{"compound": "hexagonal MgMoN2", "space_group": "No. 194", "method": "M06-HF", "calculated maximum gap around the Fermi energy [eV]": 6.151, "calculated HOMO-LUMO energy gap ΔEHL [eV]": 6.151}
{"compound": "monoclinic In2Al2N3Sb", "space_group": "No. 6", "method": "DFT-r2SCAN", "near-Fermi-level density of states (DOS, window half-width ≈ 0.4 eV) [states/eV per atom]": 0.130}
{"compound": "3R β-CuCNS", "space_group": "R3m", "system": "Ge substituting for N, 1 in 13", "method": "DFT-PBEsol", "substitutional energy [eV]": 3.68}
{"compound": "hexagonal CrRh2 (0001) surface", "space_group": "No. 194", "system": "film 19.1 angstroms in thickness", "method": "SCAN+rVV10", "calculated band gap Eg [eV]": 0.00}
{"compound": "Ba2RuFeO6", "space_group": "Fm-3m", "system": "N substituting for O, 1 in 24", "method": "DFT-r2SCAN", "remark": "not the ground state; doubtful", "substitutional energy [eV]": 3.68}
{"compound": "InSiTe3", "system": "sheet", "method": "DFT (LDA)", "CBM depth below vacuum [eV]": 4.69}
{"compound": "rhombohedral InNiO3", "space_group": "No. 161", "method": "DFT-PBEsol", "remark": "without LO-TO splitting", "maximum zone-center phonon frequency (no LO-TO splitting) [cm-1]": 585}
{"compound": "HfPd4Zn5", "space_group": "P4/mmm", "system": "(101) surface, 9.1 Å film", "method": "DFT-HSE06", "remark": "doubtful: it includes the strain energy of another functional's geometry", "E_surf [J m⁻²]": 1.58}
{"compound": "rhombohedral VSb3Se8", "space_group": "No. 166", "method": "r2SCAN+D3(BJ)", "atomic volume [A^3/atom]": 25.6}
{"compound": "rhombohedral Sb2S2Te", "space_group": "No. 160", "method": "PBEsol+D3(BJ)-ATM", "remark": "without LO-TO splitting", "maximum zone-center phonon frequency (no LO-TO splitting) [cm-1]": 249}
{"compound": "M-type lutetium tantalate", "system": "Li replacing Ta, 1 out of 4", "method": "r2SCAN+rVV10", "total magnetization of the cell [Bohr magnetons]": 4, "maximum spin magnetic moment on a single atom [Bohr magnetons]": 0.769}
{"compound": "tetragonal Co2Ni3", "space_group": "No. 139", "method": "DFT-r2SCAN", "atomic volume [A^3/atom]": 10.6}
{"compound": "cubic V6RuCo", "space_group": "No. 200", "system": "Ni replacing Co, 1 out of 4", "method": "HISS", "near-Fermi-level density of states (DOS, window half-width ≈ 0.4 eV) [states/eV per atom]": 0.458}
{"compound": "monoclinic Sr3Ag11", "space_group": "No. 12", "system": "Hf replacing Sr (16-fold site), 1 out of 6", "method": "optPBE-vdW", "remark": "doubtful: it includes the strain energy of another functional's geometry", "substitutional energy [eV]": 2.45}
{"compound": "Nb2WMo4", "space_group": "R3m", "system": "Sn substituting for Nb (site 1 of 2), 1 in 8", "method": "DFT-HSE06", "near-Fermi-level density of states (DOS, window half-width ≈ 0.4 eV) [states/eV per atom]": 0.423}
{"compound": "beta-tungsten monoboride", "system": "vanadium replacing W, 1 out of 14", "method": "DFT-r2SCAN", "unit cell dimension a [angstrom]": 3.158, "cell parameter along the b axis [angstrom]": 8.418, "c [angstrom]": 3.086, "mean dopant–neighbour distance over the 7 closest atoms [angstrom]": 2.315, "per-atom volume change ΔV/V0 [%]": -0.858}
{"compound": "tetragonal Sc2IrAg", "space_group": "No. 123", "system": "In replacing Ir, 1 out of 8", "method": "mBEEF", "remark": "doubtful: it includes the strain energy of another functional's geometry", "substitutional energy [eV]": 0.74}
{"compound": "tetragonal RuZn3", "space_group": "No. 139", "method": "DFT-r2SCAN", "atomic volume [A^3/atom]": 13.4, "measured": "volume = 13.80 Å³/atom (293 K, diffraction)"}
{"compound": "monoclinic Zr2IrP (001) surface", "space_group": "No. 11", "system": "film 14.1 angstroms in thickness", "method": "PET-OMat-S (machine-learned potential)", "E_surf [J m⁻²]": 1.48}
{"compound": "tetragonal RuIr (110) surface", "space_group": "No. 141", "system": "film 6.7 angstroms in thickness", "method": "DFT-PBEsol", "WF [eV]": 4.58}
{"compound": "D022 niobium trialuminide", "system": "Bi replacing Nb, 1 out of 9", "method": "PET-OMat-S (machine-learned potential)", "substitutional energy [eV]": 4.93}
{"compound": "Nb6C5N", "space_group": "P-31m", "method": "DFT-PBEsol", "near-Fermi-level density of states (DOS, window half-width ≈ 0.4 eV) [states/eV per atom]": 0.428, "Hill-averaged shear modulus GH [GPa]": 143.9, "aggregate Young's modulus Y (VRH) [GPa]": 375.4, "elastic tensor component C11 [GPa]": 570.1, "elastic tensor component C12 [GPa]": 182.8, "elastic tensor component C13 [GPa]": 194.3}
{"compound": "hexagonal YMnC2", "space_group": "No. 194", "method": "DFT-r2SCAN", "near-Fermi-level density of states (DOS, window half-width ≈ 0.2 eV) [states/eV per atom]": 0.322, "electron spin polarization in an energy window around EF [%]": 23.19, "maximum spin magnetic moment on a single atom [Bohr magnetons]": 2.807}
{"compound": "tetragonal FeTi2Si2", "space_group": "No. 127", "method": "MACE-MPA-0 (machine-learned potential)", "min. optical phonon freq. at Γ (imag. as negative) [cm-1]": 72.29}
{"compound": "Sb2SSe2", "space_group": "R3m", "method": "HSE03", "calculated minimum direct band gap [eV]": 0.697, "measured": "Sb2SSe2 (alloy, Pnma): band gap = 1.25 eV (nanostructure, optical absorption)"}
{"compound": "Pt2Ni5", "space_group": "C2/m", "system": "(100) surface, 7.9 Å film", "method": "MEAM (force field)", "E_surf [J m⁻²]": 2.48}
{"compound": "cubic CrAsSe", "space_group": "No. 198", "method": "DFT-HSE06", "calculated band gap Eg [eV]": 1.73}
{"compound": "LiSc2NbO6", "space_group": "R3", "system": "Ti substituting for Nb, 1 in 4", "method": "DFT-r2SCAN", "total magnetization of the cell [Bohr magnetons]": 1}
{"compound": "La2SeSO2", "space_group": "Cmc21", "method": "DFT-PBEsol", "formation energy from the elements [eV atom⁻¹]": -2.69}
{"compound": "trigonal Zr3NbGa2C2", "space_group": "No. 156", "system": "neutral missing Ga atom (next to 6 Ga, 3 Nb and 3 Zr), supercell size: 32 atoms, reference: pure elements", "method": "BLYP", "remark": "doubtful: it includes the strain energy of another functional's geometry", "formation energy [eV]": 2.14}
{"compound": "tetragonal InSn2Sb3", "space_group": "No. 139", "system": "Te replacing Sb (next to 1 In and 5 Sn), 1 out of 15", "method": "DFT-HSE06", "near-Fermi-level density of states (DOS, window half-width ≈ 0.4 eV) [states/eV per atom]": 0.422}
{"compound": "tetragonal CsPb2F5 (100) surface", "space_group": "No. 139", "system": "film 9.4 angstroms in thickness", "method": "DFT-PBEsol", "remark": "doubtful: the cells may differ in a second way, such as a distortion that only some of them made, so their differences needn't come from the stated change", "VBM depth below vacuum [eV]": 5.66}